Computed values

MgSb2O6 (magnesium antimonate) [P-31m, trigonal]
functional: HSE06 hybrid DFT
theoretical minimum direct band gap: 4.47 eV
D_calc: 5.75 g cm⁻³
decomposition energy (negative if stable): 66 meV per atom
expt.: MgSb2O6 (P42/mnm): optical gap 4.05 eV (the middle of three measurements from 3.86 to 4.3 eV, at an unstated temperature); MgSb2O6 (byströmite, P42/mnm): density 5.99 g/cm³ (calculated from X-ray cell)

MnFeSi2 [P2_1, monoclinic], (010) facet
functional: r2SCAN meta-GGA
surface formation energy: 1.9 J m-2